Simulation summary

Q: What does r²SCAN give for RbNbSBr4 (C2)?
A: The modulus of rigidity is 5 GPa and the Young's modulus is 14 GPa.

Task: estimate the r²SCAN result for RaF2 (Fm-3m).
Answer: modulus of rigidity 22 GPa and Young's modulus 59 GPa

Task: estimate the r²SCAN result for NiTeO4 (P2_1/c).
Answer: modulus of rigidity 93 GPa and Young's modulus 236 GPa

Q: What does r²SCAN give for hexagonal ZrP (P6_3/mmc)?
A: The modulus of rigidity is 86 GPa and the Young's modulus is 214 GPa.

Task: estimate the r²SCAN result for VCu3Si8P12 (P1).
Answer: modulus of rigidity 49 GPa and Young's modulus 126 GPa

Task: estimate the r2SCAN+rVV10 result for HfTi2O (Cmmm).
Answer: modulus of rigidity 110 GPa and Young's modulus 270 GPa

Task: estimate the r²SCAN result for BaCaHg2 (Fm-3m).
Answer: modulus of rigidity 12 GPa and Young's modulus 31 GPa

Q: What does r2SCAN+rVV10 give for Bi2ZnTiO6 (Cm)?
A: The modulus of rigidity is 38 GPa and the Young's modulus is 97 GPa.

Q: What does r²SCAN give for ZrSiO4 (F-43m)?
A: The modulus of rigidity is 21 GPa and the Young's modulus is 59 GPa.
As measured, ZrSiO4 (zircon, I41/amd) has a shear modulus of 108.92 GPa (single crystal, 298 K, Hill average from single-crystal elastic constants, ultrasonic pulse) and a Young's modulus of 207 GPa (ceramic, sintered, 5-15% porosity).

Q: What does r2SCAN+rVV10 give for AgMg2GaTe4 (I-42m)?
A: The modulus of rigidity is 14 GPa and the Young's modulus is 39 GPa.

Q: What does r2SCAN+rVV10 give for MnPt2Al4 (R-3m)?
A: The modulus of rigidity is 75 GPa and the Young's modulus is 192 GPa.

Q: What does GGA-PBEsol give for Ti3GeC2 (P63/mmc)?
A: The modulus of rigidity is 141 GPa and the Young's modulus is 338 GPa.
Measurements on it find a shear modulus of 142 GPa (300 K, ultrasonic pulse echo) and a Young's modulus of 340 GPa (300 K, ultrasonic pulse echo).

Q: What does r²SCAN give for Sc4N3 (R-3m)?
A: The modulus of rigidity is 88 GPa and the Young's modulus is 220 GPa.

Q: What does r²SCAN give for Pd3Al2 (Pnma)?
A: The modulus of rigidity is 47 GPa and the Young's modulus is 130 GPa.

Task: estimate the r²SCAN result for Y6UO12 (R-3).
Answer: modulus of rigidity 63 GPa and Young's modulus 165 GPa

Task: estimate the r²SCAN result for Na6U2Mo4O21 (P-1).
Answer: modulus of rigidity 21 GPa and Young's modulus 54 GPa

Task: estimate the r²SCAN result for Ti3MoAl2 (P-3m1).
Answer: modulus of rigidity 76 GPa and Young's modulus 193 GPa

Task: estimate the r²SCAN result for Sr3Al2As4 (C2/c).
Answer: modulus of rigidity 30 GPa and Young's modulus 74 GPa

Task: estimate the r²SCAN result for ZnGeTeO6 (P42nm).
Answer: modulus of rigidity 105 GPa and Young's modulus 269 GPa

Task: estimate the r²SCAN result for TiNb5C5 (Cm).
Answer: modulus of rigidity 172 GPa and Young's modulus 419 GPa

Q: What does r2SCAN+rVV10 give for Na2SO3 (P-3)?
A: The modulus of rigidity is 25 GPa and the Young's modulus is 64 GPa.

Task: estimate the r²SCAN result for AuO (P2_1/c).
Answer: modulus of rigidity 28 GPa and Young's modulus 77 GPa

Q: What does r2SCAN+rVV10 give for La6Ge2SbTe3 (C2/m)?
A: The modulus of rigidity is 34 GPa and the Young's modulus is 85 GPa.

Q: What does r2SCAN+rVV10 give for Sc5SbAs2 (Pnma)?
A: The modulus of rigidity is 45 GPa and the Young's modulus is 114 GPa.